At the r²SCAN level, TiTa2B2 [P4/mbm] shows an atomic volume of 12.2 Å3/atom.

According to r²SCAN+rVV10, Sc5SbSe5 [C2/m] has an atomic volume of 22.7 Å3/atom.

At the optB88-vdW level, Bi2GaSe4 [R-3m, no. 166] shows an atomic volume of 27.2 Å3/atom.

Experimentally, PbSe (Fm-3m) has a volume of 28.67 Å³/atom (298 K, diffraction). At the r²SCAN+rVV10 level, rock-salt PbSe [Fm-3m] shows an atomic volume of 29.0 Å3/atom.

According to r²SCAN, Ag4CuF5 [I4/m] has an atomic volume of 14.1 Å3/atom.

Measurements on KNdW2O8 (C2/m) find a volume of 13.91 Å³/atom (diffraction). According to r²SCAN, KNdW2O8 [C2/m] has an atomic volume of 14.0 Å3/atom.

According to r²SCAN+rVV10, Sc2OsSn [P21/m, no. 11] has an atomic volume of 19.3 Å3/atom.

According to r²SCAN, Au4Tl3Sn4 [Immm, no. 71] has an atomic volume of 25.1 Å3/atom.

According to r²SCAN, LaMnNi4 [P-6m2, no. 187] has an atomic volume of 14.7 Å3/atom.

At the r²SCAN level, Na5AgO4 [C2/m, no. 12] shows an atomic volume of 14.6 Å3/atom.

According to r²SCAN, Sm2(CN2)3 [R-3c, no. 167] has an atomic volume of 17.5 Å3/atom.

At the r²SCAN level, TiCdAl2 [P4/mmm, no. 123] shows an atomic volume of 16.8 Å3/atom.

According to r²SCAN, Ba3Ir(CN)3 [P63/m] has an atomic volume of 21.5 Å3/atom.

At the r²SCAN level, Pr2Sn2O7 pyrochlore shows an atomic volume of 13.8 Å3/atom.

Experiment gives Ta3S2 (Aem2) a volume of 18.05 Å³/atom (diffraction). At the r²SCAN level, Ta3S2 [Aem2, no. 39] shows an atomic volume of 18.3 Å3/atom.

According to r²SCAN, CoAs2O6 [P-31m, no. 162] has an atomic volume of 9.9 Å3/atom.

According to r²SCAN+rVV10, NbAl31Sb8As24 [R3m, no. 160] has an atomic volume of 24.4 Å3/atom.

At the r²SCAN+rVV10 level, NbF4 [I4/mmm, no. 139] shows an atomic volume of 13.1 Å3/atom.

According to r²SCAN+rVV10, ZnGa2GeAs4 [I-42m, no. 121] has an atomic volume of 22.4 Å3/atom.

According to r²SCAN, Lu3CoC4 [Immm, no. 71] has an atomic volume of 12.5 Å3/atom.

At the r²SCANh level, TiSn15S32 [R-3m, no. 166] shows an atomic volume of 23.3 Å3/atom.

At the r²SCAN level, ThUCu4Si4 [P4/mmm, no. 123] shows an atomic volume of 16.2 Å3/atom.

At the LDA level, Zr3GaO [Cmcm] shows an atomic volume of 16.1 Å3/atom.

Experimentally, CaCrP2O7 (P-1) has a volume of 11.85 Å³/atom (diffraction). At the HSE06 level, CaCrP2O7 [P-1, no. 2] shows an atomic volume of 12.4 Å3/atom.